Q: What does r2SCAN+U give for V2Sb2O7 in P21/c?
A: The shear modulus of elasticity is 27 GPa and the Young modulus is 67 GPa.

Q: What does hybrid DFT (HSE06) give for brownmillerite-type Sr2Fe2O5 in Ima2, No. 46?
A: The computed bandgap is 3.25 eV.
Experiment gives Sr2Fe2O5 (Ima2) a band gap of 2.0 eV (film, optical transmission edge).

Q: What does DFT (r2SCAN) give for Al2N in P3m1, No. 156?
A: The ΔHf is -0.99 eV per atom.

Task: estimate the DFT (r2SCAN) result for Cs2ZrTi3O9 in P63/m, No. 176.
Answer: ΔHf -3.16 eV per atom

Task: estimate the DFT (r2SCAN) result for Tb2Ni2Zn in Immm, No. 71.
Answer: ΔHf -0.46 eV per atom

Task: estimate the HSEsol result for Ba24AuIn16P31 in P1.
Answer: magnetization M 0.00 μB/atom

Task: estimate the DFT (r2SCAN) result for Ba2Nb7O8Cl2 in I4/mmm, No. 139.
Answer: shear modulus of elasticity 67 GPa and Young modulus 167 GPa

Task: estimate the DFT (r2SCAN) result for Sn9As6OS2 in P31m, No. 157.
Answer: V/N 23.8 Å^3/atom